Benchmark for KPb2 (P63/mmc)

Volume: calculated: PBE 36.68 Å³/atom; r2SCAN 35.25 Å³/atom | lab: 34.44 Å³/atom (diffraction)